* LiNdS2 in R-3m, #166: DD-RSH-CAM (remark: 4f levels left out) calculated band gap 3.01 eV
* Ca4SiTe2 in I-42d, #122: HSE06 calculated band gap 1.61 eV
* BaPdS2 in Cmcm: HSE06 with spin-orbit coupling calculated band gap 1.32 eV
* KGeTaO5 in P21/c, #14: HSE06 calculated band gap 5.58 eV
* Ag2BeSiSe2S2 in Pc: HSE06 calculated band gap 2.97 eV
* ScMoAs22Te12Se24 in Pm, #6: r²SCAN+rVV10 calculated band gap 0.55 eV
* In15Sn16SbO56 in R-3m: HSE06 calculated band gap 1.66 eV
* Ti7Si16TeO48 in P2, #3: r²SCANh calculated band gap 3.30 eV
* Ta2Pd2C in P-3m1: r2SCAN calculated band gap 0.00 eV
* chalcopyrite silver thioaluminate: HSE06 calculated band gap 3.16 eV [expt.: band gap = 3.13 eV (single crystal, room-temperature gap)]
* Cu2CdSnS4 in I-4: r²SCAN+rVV10 calculated band gap 0.27 eV [expt.: Cu2CdSnS4 (tetragonal, I-42m): band gap = 1.38 eV]
* TaS2Cl2 in Fddd, #70: G0W0 with spin-orbit coupling calculated band gap 2.82 eV